compound, space group, system, theory, remark, calculated band gap [eV], observed
Sr4B2O6BrCl, P3m1, on the lattice of Ba4B2O6BrCl, HLE16, -, 5.12, -
tetragonal ScIrGa5 intermetallic, P4/mmm, -, HSE06, -, 0.00, -
trigonal YCuTe2 (yttrium copper telluride), P-3m1, -, B3PW91, -, 1.30, "band gap 0.6 eV (low-temperature trigonal, ceramic)"
monoclinic Mg4Se3Te, Cm, "+1% [010] uniaxial strain, lateral dimensions fixed", HSE06, -, 2.94, -
monoclinic In3AlS6 (indium aluminum sulfide), Cm, shear strain of +3.6% between the [100] and [010] directions, r²SCAN+D3(BJ), "doubtful: the cells may differ in a second way, such as a distortion that only some of them made, so their differences needn't come from the stated change", 1.04, -
tetragonal AgGeP2, I-42d, -, WC, -, 0.00, -
triclinic BaBSe3, P1, in the BaBS3 lattice, r²SCAN0, -, 2.55, -
tetragonal SrTi2C2 (strontium titanium carbide), I4/mmm, in the SrMn2C2 lattice, HSE06, -, 0.00, -
orthorhombic PtNO2F6, Cmmm, under 1 GPa pressure, r2SCAN, -, 0.00, -
Sr3AsSb, Pmmn, on the lattice of Sr3AsBi, GW (G0W0@r²SCAN), -, 1.67, -
monoclinic MgP4 (magnesium tetraphosphide), P21/c, under 2.5 GPa pressure, PBEsol, -, 0.24, -
rhombohedral PbGe4S2Se3, R3m, -, r2SCAN, -, 0.64, -
tetragonal Y8Si5C, I-4, +1.2% (001) biaxial strain, HSEsol, -, 0.00, -
ZnO, F-43m, -2.4% uniaxial strain along [110], optB86b-vdW, -, 0.63, "unstrained ZnO (zinc blende, F-43m): band gap 3.27 eV"
LiYPdGe, F-43m, on the lattice of LiYPdSn, HSE12s, -, 0.30, -
monoclinic Y2Ge2O7 (yttrium pyrogermanate), C2/m, -, GW (G0W0@r²SCAN), -, 6.48, -
triclinic Ag3PdAuSn intermetallic, P1, -, PBEsol, -, 0.00, -
trigonal ScAcSeO6, P312, -, r2SCAN, -, 2.80, -
Ra2AuInO4, P4/mmm, +1.5% biaxial strain in the (110) plane, r²SCAN+D3(BJ), -, 1.72, -
monoclinic GaAlSeS, Pm, -, rVV10, -, 1.22, -
monoclinic SbSBr (antimony sulfobromide), C2/m, under 4 GPa pressure, DD-r²SCANH, -, 2.09, SbSBr (Pnma) at ambient pressure: optical gap 2.22 eV (optical absorption)
Tl2AgIrCl6, P-3m1, -, SCAN, -, 2.25, -
monoclinic Ga2SeS, C2/m, -, r²SCAN+D3(BJ), -, 1.66, -
GaAl3N3P, Amm2, -1% uniaxial strain along [010], HSE06, -, 0.43, -
cubic silicon hexaboride, -, -, PBEsol, doubtful: the gap is so narrow that the bands may be crossed or inverted, 0.07, SiB6 (Pnnm): band gap 0.5 eV (approximate)
monoclinic InAg2Bi intermetallic, Pm, under 8 GPa pressure, HSE06, -, 0.00, -
trigonal TiSn4S4Se6, P3m1, -, HSE06+D3(BJ), -, 1.10, -
tetragonal Sr4GeS5, I4/mmm, -, r2SCAN, -, 1.44, -
La4Se3S3, Pmc21, -, HSE06, -, 1.53, -
monoclinic FrAgF5 (francium silver fluoride), C2/m, "(010) biaxial strain, ε∥ = +2%, ε⊥ = 0", HISS, -, 0.00, -
rhombohedral CuSiAsTe, R3m, -, TM, -, 0.00, -
P, R-3m, at 6 GPa, HSE06+D3, -, 0.86, "P (bulk phosphorene (black phosphorus)) at ambient pressure: band gap 0.3 eV (298 K, bulk)"